Computed values

Crystal	Symmetry	System	measured	Theory	Theoretical smallest direct gap [eV]
ScGaO3	R3c	-	-	PBEsol0	5.904
ordered Sc0.75In0.25N	Cmmm	uniaxial strain ∥ [001]: -1%	-	LDA	0.670
B2 Ba1 O7 Sc2	R32	-	-	HSE06	5.736
NaCl-type silver(I) iodide	-	-	AgI (P63mc): band gap = 2.8 eV	PW91+SOC	2.213
potassium hexabromoselenate(IV)	Fm-3m	uniaxial strain ∥ [110]: +1%	-	PBE0	3.428
tin(II) sulfide	-	two-dimensional structure	-	HSE03	1.787
rock-salt barium monoselenide	Fm-3m	biaxially strained by +2.4% in the (001) plane	unstrained BaSe (NaCl structure, Fm-3m): smallest direct gap = 3.66 eV (2 K, at X)	rev-vdW-DF2	2.095
B2 N1 P1	P3m1	-	-	HSEsol	1.784
Cd3 S1 Se5 Sn2 Zn1	P3m1	-	-	PBEsol	0.626
magnesium metatitanate	Pm-3m	-	MgTiO3 (geikielite, R-3): band gap = 3.7 eV	HSE06	3.644
aluminium antimonide	-	two-dimensional structure	-	HSE06@PBE	2.283
trilithium arsenide	P6/mmm	-	-	GW (G0W0 from PBE)	2.178